{"formula": "Au2Sn3In", "sg": "P-6m2", "xc": "r2SCAN+SOC", "density of states within about 0.2 eV of the Fermi level [states/eV per atom]": 0.484}
{"formula": "AuSb", "sg": "#11", "xc": "MS0", "density of states within about 0.2 eV of the Fermi level [states/eV per atom]": 0.406, "mean Fermi velocity [10⁵ m/s]": 11.05}
{"formula": "IrRh", "sg": "#187", "xc": "PBEsol", "density of states within about 0.2 eV of the Fermi level [states/eV per atom]": 1.385, "mean Fermi velocity [10⁵ m/s]": 4.341, "Drude plasma energy (mean over directions) [eV]": 8.263, "Drude plasma energy (in the basal plane) [eV]": 7.922, "Drude plasma energy (along c) [eV]": 8.905, "resistivity times mean free path, ρλ (mean over directions) [10⁻¹⁶ Ω m²]": 4.047}
{"formula": "FeB", "sg": "#62", "case": "on the lattice of VB", "expt.": "unstrained FeB (Pnma): ordered moment 1.1 μB (for Fe, 4 K, magnetisation)", "xc": "OFR2", "density of states within about 0.2 eV of the Fermi level [states/eV per atom]": 0.666, "spin polarisation near the Fermi level [%]": -43.39, "largest spin moment on one atom [μB]": 2.065}
{"formula": "LaAs2", "sg": "#11", "xc": "HSEsol", "remark": "doubtful", "density of states within about 0.2 eV of the Fermi level [states/eV per atom]": 0.330}
{"formula": "HfTa2S4Se2", "sg": "#164", "xc": "rVV10", "density of states within about 0.2 eV of the Fermi level [states/eV per atom]": 0.500, "shear modulus (Hill average) [GPa]": 26.81, "Young's modulus (Hill average) [GPa]": 66.61, "elastic constant C11 [GPa]": 135.3, "elastic constant C12 [GPa]": 32.21, "elastic constant C13 [GPa]": 13.66}
{"formula": "CaCuP", "sg": "#194", "xc": "r2SCAN", "remark": "doubtful: the average over energy may be far from the value at the Fermi level itself, and can even change the other way", "density of states within about 0.2 eV of the Fermi level [states/eV per atom]": 0.092}
{"formula": "Zr2CO", "sg": "#166", "case": "at 4 GPa", "xc": "PBEsol", "density of states within about 0.2 eV of the Fermi level [states/eV per atom]": 0.293, "mean Fermi velocity [10⁵ m/s]": 6.846, "Drude plasma energy (mean over directions) [eV]": 6.157, "Drude plasma energy (in the basal plane) [eV]": 6.951, "Drude plasma energy (along c) [eV]": 4.133, "resistivity times mean free path, ρλ (mean over directions) [10⁻¹⁶ Ω m²]": 10.94}
{"formula": "ordered ZnS0.5Se0.5", "sg": "#141", "case": "at 2 GPa", "xc": "v2-sregTM", "density of states within about 0.2 eV of the Fermi level [states/eV per atom]": 0.216}
{"formula": "IrIn6", "sg": "#123", "case": "+1.5% biaxial strain in the (110) plane", "xc": "LDA", "remark": "doubtful", "density of states within about 0.2 eV of the Fermi level [states/eV per atom]": 0.485}
{"formula": "RuSF", "sg": "P3m1", "xc": "optB86b-vdW", "density of states within about 0.2 eV of the Fermi level [states/eV per atom]": 0.886, "mean Fermi velocity [10⁵ m/s]": 1.419, "spin polarisation near the Fermi level [%]": -34.66, "largest spin moment on one atom [μB]": 0.360}
{"formula": "Co2GaGe", "sg": "#225", "case": "+4.5% biaxial strain in the (001) plane, other dimensions held", "xc": "WC", "density of states within about 0.2 eV of the Fermi level [states/eV per atom]": 0.451, "mean Fermi velocity [10⁵ m/s]": 4.453, "spin polarisation near the Fermi level [%]": 27.93, "largest spin moment on one atom [μB]": 0.684}
{"formula": "AgInSe", "sg": "#63", "xc": "LDA", "density of states within about 0.2 eV of the Fermi level [states/eV per atom]": 0.303}
{"formula": "BaZnSi3", "sg": "#107", "case": "on the lattice of BaZnAl3", "xc": "r2SCAN", "density of states within about 0.2 eV of the Fermi level [states/eV per atom]": 0.407, "Drude plasma energy (mean over directions) [eV]": 5.767, "Drude plasma energy (in the basal plane) [eV]": 6.933, "resistivity times mean free path, ρλ (mean over directions) [10⁻¹⁶ Ω m²]": 13.97, "resistivity times mean free path, ρλ (in the basal plane) [10⁻¹⁶ Ω m²]": 9.923}
{"formula": "Ta4CoSi", "sg": "#97", "case": "+0.8% uniaxial strain along [110]", "xc": "r2SCAN+rVV10", "density of states within about 0.2 eV of the Fermi level [states/eV per atom]": 0.856, "energy relative to the unstrained cell [meV/atom]": 1.034, "uniaxial stress, positive in tension [GPa]": 2.535}
{"formula": "HfC2", "sg": "#191", "xc": "rMS-RPBEl", "density of states within about 0.2 eV of the Fermi level [states/eV per atom]": 0.261, "mean Fermi velocity [10⁵ m/s]": 9.238}